First-principles data

Formula & Symmetry & Case & observed & Theory & Remark & Result \\
\hline
ScTaCo & P4/nbm & - & - & GGA-PBEsol & - & density of electronic states g(E) within roughly 0.4 eV on either side of the Fermi level 1.121 states/eV per atom; G$_{Hill}$ 25.37 GPa; Young's modulus (Voigt–Reuss–Hill average) 71.86 GPa; c$_{11}$ 200.1 GPa; c$_{12}$ 149.1 GPa; c$_{13}$ 94.63 GPa \\
MgMnRu2 & R-3m & -1.5% biaxial strain in the (0001) plane & - & GGA-PBEsol & - & density of electronic states g(E) within roughly 0.4 eV on either side of the Fermi level 1.064 states/eV per atom; max. atomic spin moment m$_{s}$ 2.283 μ_B; strain energy per atom 7.458 meV atom⁻¹; average in-plane stress (tensile positive) -6.011 GPa \\
WCrO6 & P4/nmm & - & - & GGA-PBEsol & - & density of electronic states g(E) within roughly 0.4 eV on either side of the Fermi level 0.121 states/eV per atom \\
SnZr3S4Se4 & P3m1 & - & - & rev-vdW-DF2 & - & density of electronic states g(E) within roughly 0.4 eV on either side of the Fermi level 0.180 states/eV per atom \\
Au$_{9}$Zn$_{2}$Cu & Cmmm & - & - & GGA-PBEsol & - & density of electronic states g(E) within roughly 0.4 eV on either side of the Fermi level 0.296 states/eV per atom \\
PbSi5Ge6 & P3m1 & - & - & TASK & - & density of electronic states g(E) within roughly 0.4 eV on either side of the Fermi level 0.115 states/eV per atom \\
NiCo5Ge3 & P63/mcm & at 6 GPa & - & PBEsol+SOC & - & density of electronic states g(E) within roughly 0.4 eV on either side of the Fermi level 1.035 states/eV per atom; max. atomic spin moment m$_{s}$ 0.449 μ_B; largest single-atom μ$_{orb}$ (magnitude) 0.040 μ_B \\
ScWO$_{4}$ & I4$_{1}$/a & with the lattice vectors of LuWO$_{4}$ & - & GGA-PBEsol & doubtful: the average over energy may be far from the value at the Fermi level itself, and can even change the other way & density of electronic states g(E) within roughly 0.4 eV on either side of the Fermi level 0.524 states/eV per atom \\
ordered HfSi$_{1.25}$Ge$_{0.75}$ & Cm & - & - & r²SCAN & - & density of electronic states g(E) within roughly 0.4 eV on either side of the Fermi level 0.280 states/eV per atom \\
In$_{4}$SiS$_{3}$ & Pmmm & - & - & v2-sregTM & - & density of electronic states g(E) within roughly 0.4 eV on either side of the Fermi level 0.295 states/eV per atom \\
Pd₂USi₂ & I4/mmm & (001) in-plane biaxial strain of +2.4% & Pd2USi2 (I4/mmm): ordered moment = 2.2 μB (for U, give or take 0.1, at 5 K, by neutron diffraction, on a single crystal) & LDA+SOC & - & density of electronic states g(E) within roughly 0.4 eV on either side of the Fermi level 1.415 states/eV per atom; max. atomic spin moment m$_{s}$ 1.440 μ_B; largest single-atom μ$_{orb}$ (magnitude) 2.546 μ_B \\
VTaS$_{4}$ & P2/c & - & - & r2SCAN+SOC & - & density of electronic states g(E) within roughly 0.4 eV on either side of the Fermi level 0.621 states/eV per atom \\
C4H9Sb7 & P21/m & - & - & r2SCAN+D4 & doubtful: the cells may differ in a second way, such as a distortion that only some of them made, so their differences needn't come from the stated change & density of electronic states g(E) within roughly 0.4 eV on either side of the Fermi level 0.136 states/eV per atom \\
In$_{3}$AsSb$_{2}$ & P-3m1 & uniaxial strain ∥ [0001]: +1.6% & - & GGA-PBEsol & - & density of electronic states g(E) within roughly 0.4 eV on either side of the Fermi level 0.523 states/eV per atom \\
In2Pt & I4/mcm & - & - & OFR2 & - & density of electronic states g(E) within roughly 0.4 eV on either side of the Fermi level 0.403 states/eV per atom \\
Ni$_{2}$AgS$_{4}$ & P2/m & pressurized to 3 GPa & - & DFT-LDA & - & density of electronic states g(E) within roughly 0.4 eV on either side of the Fermi level 0.437 states/eV per atom \\
La$_{2}$Y$_{2}$PtCu$_{3}$ & Cm & - & - & BEEF-vdW & - & density of electronic states g(E) within roughly 0.4 eV on either side of the Fermi level 0.914 states/eV per atom \\
MnAu$_{9}$Co$_{2}$ & P4/mmm & - & - & GGA-PBEsol & - & density of electronic states g(E) within roughly 0.4 eV on either side of the Fermi level 1.061 states/eV per atom; spin polarization near E$_{F}$ -73.76 %; max. atomic spin moment m$_{s}$ 4.049 μ_B \\
Zr$_{4}$Ta$_{4}$SiGe$_{3}$ & Pm & with the lattice vectors of Zr$_{4}$Mo$_{4}$SiGe$_{3}$ & - & r2SCAN+SOC & - & density of electronic states g(E) within roughly 0.4 eV on either side of the Fermi level 0.501 states/eV per atom \\
Ti$_{3}$Pt$_{12}$Cu & P4/mmm & - & - & r²SCAN & - & density of electronic states g(E) within roughly 0.4 eV on either side of the Fermi level 0.561 states/eV per atom; G$_{Hill}$ 103.3 GPa; Young's modulus (Voigt–Reuss–Hill average) 272.6 GPa; c$_{11}$ 359.6 GPa; c$_{12}$ 197.9 GPa; c$_{13}$ 200.9 GPa \\
Zn$_{3}$Cu$_{3}$S$_{5}$Se & P1 & - & - & HSE & - & density of electronic states g(E) within roughly 0.4 eV on either side of the Fermi level 0.413 states/eV per atom \\
LaFe$_{3}$O$_{4}$ & Pm-3n & - & - & r²SCAN & - & density of electronic states g(E) within roughly 0.4 eV on either side of the Fermi level 0.512 states/eV per atom; spin polarization near E$_{F}$ -97.37 %; max. atomic spin moment m$_{s}$ 3.461 μ_B \\
ZrTaFe$_{3}$Co & R3m & - & - & r²SCAN & doubtful & density of electronic states g(E) within roughly 0.4 eV on either side of the Fermi level 0.788 states/eV per atom; max. atomic spin moment m$_{s}$ 2.228 μ_B \\
IrF2I2 & Cmmm & - & - & r2SCAN+rVV10 & - & density of electronic states g(E) within roughly 0.4 eV on either side of the Fermi level 0.280 states/eV per atom \\
Y$_{2}$In$_{3}$GaN$_{6}$ & P4mm & pressurized to 5 GPa & - & SCAN & - & density of electronic states g(E) within roughly 0.4 eV on either side of the Fermi level 0.181 states/eV per atom \\
Rh$_{3}$Ni$_{3}$Ru$_{2}$Al$_{8}$ & P4/mmm & P4/mmm-type order, 83% pairs of dissimilar atoms & - & GGA-PBEsol & - & density of electronic states g(E) within roughly 0.4 eV on either side of the Fermi level 0.374 states/eV per atom; E − E(P4/mmm order, 50% unlike pairs) 16.33 meV atom⁻¹ \\
WCr$_{2}$PtC & P4/mmm & with the lattice vectors of WCr$_{2}$PtN & - & DFT-LDA & - & density of electronic states g(E) within roughly 0.4 eV on either side of the Fermi level 1.054 states/eV per atom; max. atomic spin moment m$_{s}$ 0.482 μ_B \\
Hf$_{4}$Ag$_{3}$PdCu$_{4}$ & Cmmm & - & - & r²SCAN & - & density of electronic states g(E) within roughly 0.4 eV on either side of the Fermi level 0.421 states/eV per atom; energy relative to the I4mm ordering -0.462 meV atom⁻¹ \\
In5GaAl2Sb8 & Cm & +3% biaxial strain in the (001) plane, other dimensions held & - & GGA-PBEsol & - & density of electronic states g(E) within roughly 0.4 eV on either side of the Fermi level 0.412 states/eV per atom; average in-plane stress (tensile positive) 2.651 GPa \\
Cd$_{6}$SnS$_{3}$Se$_{4}$ & Cm & under biaxial strain of -1% in the (001) plane & - & r²SCAN & - & density of electronic states g(E) within roughly 0.4 eV on either side of the Fermi level 0.050 states/eV per atom; strain energy per atom 1.934 meV atom⁻¹; average in-plane stress (tensile positive) -1.219 GPa \\
In$_{5}$Te$_{6}$ & C2/m & under biaxial strain of -3% in the (010) plane & - & DFT-LDA & - & density of electronic states g(E) within roughly 0.4 eV on either side of the Fermi level 0.304 states/eV per atom \\
TaV$_{2}$Ni$_{6}$Hg$_{3}$ & Cmmm & with the lattice vectors of TaV$_{2}$Ni$_{6}$Zn$_{3}$ & - & r2SCAN+rVV10 & - & density of electronic states g(E) within roughly 0.4 eV on either side of the Fermi level 0.642 states/eV per atom \\